Computed values

compound, space group, case, method, remark, result, lab value
shandite Ni3S2Sn2, -, -, DFT (LDA), -, electronic density of states near the Fermi level (within about 0.2 eV) 0.489 states/eV per atom, -
ZnO, F-43m, -1.2% biaxial strain in the (001) plane, Tersoff (force field), without LO-TO splitting, ω_max(Γ) 727 cm^-1, "unstrained ZnO (P63mc): highest zone-centre phonon 551.7 cm⁻¹ (single crystal, 10 K, inelastic neutron scattering)"
AgSbTe2, R-3m, -, DFT (LDA), -, average Fermi velocity 8.099 10⁵ m/s, -
BeO, Fm-3m, -, HSE06@PBE, -, calculated bandgap energy 10.42 eV, "BeO (wurtzite, P63mc): band gap 10.6 eV"
ZrS, P4/nmm, +4.5% shear strain between [100] and [001], GFN1-xTB (tight binding), -, calculated bandgap energy 0.00 eV, "unstrained ZrS (NaCl type, Fm-3m): band gap 0 eV (a metal, no gap)"
In, I4/mmm, +1% biaxial strain in the (110) plane, PET-OMAD-S (machine-learned potential), doubtful, ΔE vs. the undeformed cell 0.002 meV per atom; average of the two in-plane principal stresses (tension taken as positive) 0.132 GPa, -
hexagonal TeZn, P63mc, -, DFT (PBEsol), -, average volume per atom 28.0 A^3/atom, volume 27.59 Å³/atom (diffraction)
AgCu2Ti, I-4m2, -, DFT (PBEsol), -, wavenumber of the lowest-lying optical phonon at the Brillouin zone centre (negative if imaginary) 143.4 cm^-1; 300 K lattice-scattering resistivity in the basal plane 27.38 μΩ cm; phonon resistivity ρph parallel to c at T = 300 K 61.00 μΩ cm; λep 0.387; electron mean free path at 300 K 3.766 nm, -
pyrite-type RuS2, Pa-3, -, PET-OMAD-S (machine-learned potential), -, average volume per atom 14.5 A^3/atom, volume 14.72 Å³/atom (diffraction)
Mg3InC, Pm-3m, -, PET-OMat-S (machine-learned potential), -, average volume per atom 18.2 A^3/atom, -
PbSnTe2, R-3m, -, DFT (PBEsol), -, compression modulus 46 GPa, -
CHf2N2Ti, P3m1, -, DFT (r2SCAN), -, electronic density of states near the Fermi level (within about 0.2 eV) 0.290 states/eV per atom; arithmetic mean of the Voigt and Reuss shear moduli 181.2 GPa; Young's modulus E in the Hill approximation 440.1 GPa; c11 492.0 GPa; c12 130.7 GPa; c13 148.2 GPa, -